Calculated properties

According to revTPSS, orthorhombic SnNiCu2 in Amm2 (remark: doubtful: it includes the strain energy of another functional's geometry) has a formation energy of -0.12 eV/atom. In experiments on SnNiCu2 (alloy, Fm-3m), the formation enthalpy is -56.39 kJ/mol (298 K, tin solution drop calorimetry).